Calculated properties

compound & space group & case & measured & theory & calculated bandgap [eV] \\
\hline
C3H5N9 & No. 2 & - & - & optB86b-vdW & 3.26 \\
tetragonal silver gallium sulfide & - & - & band gap 2.75 eV (chalcopyrite) & MN12-SX & 2.17 \\
PbZn5Se6 & No. 156 & - & - & r²SCAN & 0.75 \\
LuNi3Si2 & No. 191 & +0.5% biaxial strain in the (0001) plane & - & rev-vdW-DF2 & 0.00 \\
MgCd3Se4 & No. 12 & +1% uniaxial strain along [100] & - & HSE06 & 0.66 \\
Lu2CuO4 & No. 139 & - & - & HSE06 & 0.00 \\
strontium hexafluorosilicate & No. 148 & - & - & M05-2X & 13.46 \\
Nb6FeAl2 & No. 189 & - & - & OFR2 & 0.00 \\
beta-TeO2 & Pbca & -4.5% biaxial strain in the (001) plane & unstrained TeO2 (Pbca): optical gap 3.7 eV (optical absorption) & HSE06+D3 & 3.27 \\
α-lead dioxide & No. 60 & -2.4% uniaxial strain along [100] & unstrained PbO2 (β, P42/mnm): optical gap 1.7 eV & BEEF-vdW & 0.00 \\
C12H11Cl3CoN6 & No. 2 & at 0.5 GPa & - & OFR2 & 1.68 \\
Ir3Pd2Cu & P-3m1 & at 3 GPa & - & r²SCAN & 0.00 \\
lead carbonate & No. 59 & - & PbCO3 (Pnma): band gap 4.4 eV & HSE06 & 4.84 \\
Zr3TiO8 & No. 121 & +1.6% biaxial strain in the (001) plane & - & HSE06 & 5.06 \\
C4H2N4S4 & C2/c & at 6 GPa & - & LDA & 2.54 \\
indium antimonide & No. 63 & +1% biaxial strain in the (010) plane & unstrained InSb (zincblende, F-43m): band gap 0.17 eV (300 K) & HSE06 & 0.00 \\
HfZr2TiS8 & No. 21 & - & - & MS2 & 0.21 \\
Sc6AsP4Bi & No. 12 & - & - & PBEsol & 0.00 \\
Ag2CdGeSSe3 & No. 8 & - & - & CAM-B3LYP & 3.49 \\
BeZn2Te2Se & Cm & - & - & HSE12 & 2.65 \\
Mg2Cd3S2Te3 & No. 160 & - & - & GW (G₀W₀@r2SCAN) & 1.56 \\
Mo5Ge3 & I4/mcm & -2.25% uniaxial strain along [110], other dimensions held & unstrained Mo5Ge3 (I4/mcm): band gap 0 eV (metallic, no gap) & r²SCAN & 0.00 \\
Sc3Co2Zn & No. 123 & - & - & HISS & 0.00 \\
PbCdSe2 & No. 156 & - & - & vdW-DF3-opt1 & 0.62 \\
Ga5P4As & R-3m & on the lattice of In5P4As & unstrained GaP0.8As0.2 (alloy, F-43m): band gap 2.06 eV (polycrystal, indirect, photovoltaic and luminescence) & HSE06 & 0.00 \\
C10H8N2O2 & No. 14 & - & - & rVV10 & 2.99 \\
ZnGa2SeTe3 & No. 5 & - & - & M08-HX & 4.38 \\
Al4ZrTi2O12 & No. 148 & -3% uniaxial strain along [11-20] & - & HSE06 & 4.81 \\
Ni3PdPt4Pb4 & I4mm & - & - & PBEsol & 0.00 \\
CuSnCl3 & Pm & - & - & HSE06 & 3.45 \\
RuSe4 & No. 12 & +3% biaxial strain in the (001) plane & - & r2SCAN+rVV10 & 0.00 \\
W3MoGe2Si6 & No. 6 & +2% uniaxial strain along [010] & - & rSCAN & 0.00 \\